Computed values

We ran band alignment in G0W0 (on r2SCAN's bands) on the (110) surface of half-Heusler ScNiBi [F-43m] and found that its quasiparticle ionisation energy (IE) from G_0W_0 is 4.07 eV, its electron affinity χ at the G_0W_0 level is 3.55 eV, its G0W0 valence band offset (hole barrier) from GaAs at the most stable surface is -1.66 eV, its limiting band-offset barrier for carriers from GaAs (G₀W₀) is -1.66 eV and its conduction-band discontinuity ΔEC with respect to GaAs (one-shot GW, lowest-energy surface) is 0.61 eV.

We ran band alignment in G0W0 (on r2SCAN's bands) on the (101) surface of Zn2SiTe4 [I-42m] and found that its quasiparticle ionisation energy (IE) from G_0W_0 is 6.30 eV and its EA (G0W0, most stable surface) is 3.97 eV.

When the (010) surface of Cs2SbF5 [Cmcm] is calculated with band alignment in G0W0 (on r2SCAN's bands), the quasiparticle ionisation energy (IE) from G_0W_0 is 7.17 eV and the EA (G0W0, most stable surface) is -1.02 eV.

We ran band alignment in G0W0 (on r2SCAN's bands) on the (001) surface of Bi3InTa4O16 [P2] (against: CdTe) and found that its quasiparticle ionisation energy (IE) from G_0W_0 is 8.24 eV, its electron affinity χ at the G_0W_0 level is 3.80 eV, its ΔEc relative to CdTe (G0W0) is 0.69 eV, its G0W0 valence band offset (hole barrier) from CdTe is 1.95 eV and its limiting band-offset barrier for carriers from CdTe (G₀W₀) is 0.69 eV.

We ran band alignment in G0W0 (on r2SCAN's bands) on the (100) ZnSc2O4 spinel surface and found that its quasiparticle ionisation energy (IE) from G_0W_0 is 7.21 eV and its EA (G0W0, most stable surface) is 1.60 eV.

We ran G₀W₀@r2SCAN, with the vacuum from r2SCAN on the (10-1) α-SrSiO3 surface [C2/c] (against: Si) and found that its quasiparticle ionisation energy (IE) from G_0W_0 is 9.15 eV and its electron affinity χ at the G_0W_0 level is 1.31 eV.

When the (010) orthorhombic Ba2Ta2O7 surface [Cmcm] is calculated with band alignment in G0W0 (on r2SCAN's bands), the quasiparticle ionisation energy (IE) from G_0W_0 is 8.49 eV and the EA (G0W0, most stable surface) is 3.56 eV.

When the (010) orthorhombic CaSnO3 surface is calculated with G₀W₀@r2SCAN, with the vacuum from r2SCAN (remark: from the mean of two faces 1.5 eV apart; about 1.3 eV more on a face of like energy), the quasiparticle ionisation energy (IE) from G_0W_0 is 7.29 eV and the electron affinity χ at the G_0W_0 level is 2.52 eV. In experiments on CaSnO3 (Pnma), the ionisation energy is 8.305 eV (film, 12 nm, in situ UPS).

When the (001) monoclinic MoSb2O6 surface [C2/m] is calculated with band alignment in G0W0 (on r2SCAN's bands) (remark: the crystal distorts in a learned potential), the quasiparticle ionisation energy (IE) from G_0W_0 is 7.48 eV and the EA (G0W0, most stable surface) is 4.42 eV.

We ran band alignment in G0W0 (on r2SCAN's bands) on the (010) surface of alumotantite (AlTaO4) (atoms: as cut) and found that its quasiparticle ionisation energy (IE) from G_0W_0 is 7.11 eV and its electron affinity χ at the G_0W_0 level is 1.57 eV.

We ran band alignment in G0W0 (on r2SCAN's bands) on the (10-10) surface of LaZrTa3O11 [P6322] and found that its quasiparticle ionisation energy (IE) from G_0W_0 is 8.85 eV and its EA (G0W0, most stable surface) is 3.15 eV.

When the (0001) surface of Pb3Bi2Se6 [R-3m] is calculated with band alignment in G0W0 (on r2SCAN's bands), the quasiparticle ionisation energy (IE) from G_0W_0 is 6.15 eV and the EA (G0W0, most stable surface) is 5.32 eV.